Simulation summary

- TaPt3 (P6_3/mmc, hexagonal): DFT-r2SCAN cell volume per atom 15.6 Å³ per atom; vs experiment: TaPt3 (Pmmn): volume 15.39 Å³/atom (diffraction)
- Y4Au5Zn3 (Pm, monoclinic): DFT-r2SCAN cell volume per atom 20.6 Å³ per atom
- BaGeSe2 (Pmc21): r²SCAN+rVV10 cell volume per atom 28.8 Å³ per atom
- BaRh2In2 (C2/m, monoclinic): DFT-r2SCAN cell volume per atom 24.4 Å³ per atom
- Hf6Co2Ir (Immm, orthorhombic): DFT-r2SCAN cell volume per atom 18.3 Å³ per atom
- Na3ScU2S6 (C2/m, monoclinic): DFT-r2SCAN cell volume per atom 22.7 Å³ per atom
- Rb2Ag2ThTe4 (C2/m, monoclinic): r²SCAN+rVV10 cell volume per atom 33.8 Å³ per atom
- Zr2Sn (P4/nmm, tetragonal): DFT-r2SCAN cell volume per atom 23.0 Å³ per atom
- Ca6PdAg2 (Immm, orthorhombic): DFT-r2SCAN cell volume per atom 30.0 Å³ per atom
- Nb2W3Mo4 (P-3m1, trigonal): DFT-r2SCAN cell volume per atom 16.2 Å³ per atom
- YNiGe2 (Immm, orthorhombic): DFT-r2SCAN cell volume per atom 17.5 Å³ per atom
- CsLiGaI3 (P2_1/m, monoclinic): r²SCAN+rVV10 cell volume per atom 41.1 Å³ per atom
- Ni2MnSnO6 (R3, rhombohedral): r²SCAN+U cell volume per atom 10.2 Å³ per atom
- NiRuRhIr (R3m, rhombohedral): DFT-r2SCAN cell volume per atom 13.2 Å³ per atom
- VNi2Al5 (I4/mmm, tetragonal): DFT-r2SCAN cell volume per atom 13.2 Å³ per atom
- HfPt2Au (Pmmn, orthorhombic): DFT-r2SCAN cell volume per atom 16.7 Å³ per atom
- C14H13AgF6N5P (P-1): r²SCAN+rVV10 cell volume per atom 10.2 Å³ per atom
- ZnOs2O6 (P4_2/mnm, tetragonal): DFT-r2SCAN cell volume per atom 10.8 Å³ per atom
- HfZrRhCu (F-43m, cubic): DFT-r2SCAN cell volume per atom 17.3 Å³ per atom
- K4NiAs2 (R-3m, rhombohedral): r²SCAN+rVV10 cell volume per atom 34.3 Å³ per atom
- CaCd2 (P6_3/mmc, hexagonal): DFT-r2SCAN cell volume per atom 24.9 Å³ per atom
- Ti5Pt3 (P-4m2, tetragonal): DFT-r2SCAN cell volume per atom 15.6 Å³ per atom
- Au3Bi (R-3m, rhombohedral): DFT-r2SCAN cell volume per atom 21.1 Å³ per atom
- AgSc(SeO3)2 (Pnma, orthorhombic): DFT-r2SCAN cell volume per atom 14.3 Å³ per atom
- Pd14Te (P-1, triclinic): DFT-r2SCAN cell volume per atom 15.4 Å³ per atom
- RbCuPdSe5 (P2_1/m, monoclinic): DFT-r2SCAN cell volume per atom 25.9 Å³ per atom
- HfCo4Sn6 (I-42m, tetragonal): DFT-r2SCAN cell volume per atom 18.3 Å³ per atom
- VPd2Pt (P21/m): DFT-r2SCAN cell volume per atom 14.8 Å³ per atom
- Fr2Hg3Cl8 (Cm, monoclinic): r²SCAN+rVV10 cell volume per atom 31.6 Å³ per atom
- LiSr2PuSe4 (P2/m, monoclinic): r²SCAN+rVV10 cell volume per atom 27.4 Å³ per atom
- HfInH (P-6m2, hexagonal): DFT-r2SCAN cell volume per atom 15.8 Å³ per atom
- FeNi2Cu (Pmmm): DFT-r2SCAN cell volume per atom 11.1 Å³ per atom